DFT results

Experimentally, AlIn3P4 (alloy, P63mc) has a band gap of 2.05 eV (nanostructure, 300 K, cathodoluminescence). When AlIn3P4 [P-43m] (-1% uniaxial strain along [110]) is calculated with PBEsol, the calculated smallest direct gap is 1.172 eV. We ran PBEsol on Al2GaInSb4 [Pmm2] and found that its calculated smallest direct gap is 0.494 eV. We ran WC on Be2CdN2 [P-3m1] and found that its calculated smallest direct gap is 1.564 eV. We ran HSEsol on Y2SiGeO7 [Cm] ([010] axis strained uniaxially by -2%) and found that its calculated smallest direct gap is 6.183 eV. When WHfO5 [Pmn21] (at 5 GPa) is calculated with PBE, the calculated smallest direct gap is 0.886 eV. We ran PBE on zinc-blende SiGe [F-43m] (+1.5% biaxial strain in the (001) plane, other dimensions held) and found that its calculated smallest direct gap is 1.301 eV. We ran r²SCAN on Bi2ZnSr2 [Ibam] ([001] axis strained uniaxially by -1.2%) (remark: doubtful: the gap is so narrow that the bands may be crossed or inverted) and found that its calculated smallest direct gap is 0.548 eV. When CdPTe3 [C2/m] is calculated with HSE06, the calculated smallest direct gap is 1.263 eV. As measured, Ga0.8In0.2As (alloy, F-43m) has a band gap of 1.13 eV (film, 300 K, direct, epitaxial single crystal on (100) GaAs, n = 1e17 to 1e18 cm-3, electroreflectance). We ran PBEsol on Ga4InAs5 [R3m] (at 2 GPa) (remark: doubtful: the gap is so narrow that the bands may be crossed or inverted) and found that its calculated smallest direct gap is 0.106 eV. When Ge3Si3N8 [Cc] (-0.5% (100) biaxial strain) is calculated with HSE06@PBE, the calculated smallest direct gap is 5.020 eV. We ran HSE06 on InScN2 [P4/mmm] and found that its calculated smallest direct gap is 2.068 eV. When Al2B2N3P [Cm] is calculated with HSE06@PBE, the calculated smallest direct gap is 2.626 eV.